Q: What does HSE06@PBE give for orthorhombic Ta3N5 (Cmcm)?
A: The calculated lowest direct band-gap energy E_dir is 2.637 eV.

Q: What does HSE06 give for trigonal BeZnO2(11-20) surface (P3m1) (t_film = 5.9 Å)?
A: The calculated lowest direct band-gap energy E_dir is 4.231 eV.

Task: estimate the PBE0@PBE result for the (10-10) surface of MgZnO2 (R-3m) (3.5 Å film).
Answer: calculated lowest direct band-gap energy E_dir 3.867 eV
In the lab, MgZnO2 (alloy, P63mc) shows a band gap of 4.5 eV (film).

Q: What does WC give for hexagonal Na3Sb(10-10) surface (t_film = 4.6 Å)?
A: The calculated lowest direct band-gap energy E_dir is 0.403 eV.
As measured, Na3Sb (hexagonal, Na3As type, P63/mmc) has a band gap of 1.1 eV (n-type).

Q: What does HSE06@PBE give for monoclinic NbSeSBr2 (C2/m)?
A: The calculated lowest direct band-gap energy E_dir is 1.799 eV.

Task: estimate the HSE06 result for trigonal ordered Hg0.5Zn0.5Se0.5Te0.5(11-20) surface (P3m1) (t_film = 8.6 Å).
Answer: calculated lowest direct band-gap energy E_dir 1.922 eV

Task: estimate the HSE06@PBE result for trigonal BaTaSbO6(11-20) surface (P312) (t_film = 5.4 Å).
Answer: calculated lowest direct band-gap energy E_dir 4.407 eV

Q: What does B3LYP give for HfTiO4 (C2/m)?
A: The calculated lowest direct band-gap energy E_dir is 5.250 eV.

Task: estimate the PBE result for rhombohedral BiSb(11-20) surface (R3m) (t_film = 6.7 Å).
Answer: calculated lowest direct band-gap energy E_dir 0.344 eV

Task: estimate the HSE06@PBE result for trigonal K2PtC2(11-20) surface (P-3m1) (t_film = 10.2 Å).
Answer: calculated lowest direct band-gap energy E_dir 1.425 eV

Task: estimate the HSE06@PBE result for monoclinic Ge2N2O(010) surface (Cc) (t_film = 8.1 Å).
Answer: calculated lowest direct band-gap energy E_dir 3.163 eV

Task: estimate the r²SCANh result for the (11-20) surface of CdHfO3 (R3c) (11.0 Å film).
Answer: calculated lowest direct band-gap energy E_dir 3.627 eV

Task: estimate the HSE03 result for Ge3Si (P-4m2).
Answer: calculated lowest direct band-gap energy E_dir 0.953 eV

Task: estimate the HSE06@PBE result for trigonal In5GaP6 (P31m).
Answer: calculated lowest direct band-gap energy E_dir 1.291 eV

Q: What does PBEsol+D3(BJ) give for a 2D form of tetragonal AuBr (P4_2/ncm) (4 layers thick)?
A: The calculated lowest direct band-gap energy E_dir is 1.558 eV.

Q: What does PBEsol give for trigonal InGaAlN3(11-20) surface (P3m1) (t_film = 4.9 Å)?
A: The calculated lowest direct band-gap energy E_dir is 0.860 eV.